monoclinic BiSrSe₃ (C2/m, monoclinic)
functional: PET-OMat-S (machine-learned potential)
atomic volume: 34.9 Å3/atom

tetragonal ordered Hf₀.₂₅Ti₀.₇₅GaSb (I4mm, tetragonal)
functional: GGA-PBEsol
atomic volume: 19.2 Å3/atom

ZrTi2O (Cmmm)
functional: GGA-PBEsol
atomic volume: 14.4 Å3/atom

tetragonal Ni₂Ir₃Co₃Si₄ (I-42m, tetragonal)
functional: r²SCAN+rVV10
atomic volume: 13.0 Å3/atom

triclinic PtK₄P₂S₈ (P-1, triclinic)
functional: GGA-PBEsol
atomic volume: 25.8 Å3/atom

orthorhombic In (indium) (Cmcm, orthorhombic)
functional: optB88-vdW
atomic volume: 27.8 Å3/atom
experiment: In (I4/mmm): volume = 26.14 Å³/atom (diffraction)

rhombohedral ordered Cs₀.₈K₀.₂H (R-3m, rhombohedral)
functional: PET-OMAD-S (machine-learned potential)
atomic volume: 28.6 Å3/atom

rhombohedral AlTi₂C (R-3m, rhombohedral), biaxially strained by -1% in the (11-20) plane
functional: r²SCAN
atomic volume: 13.7 Å3/atom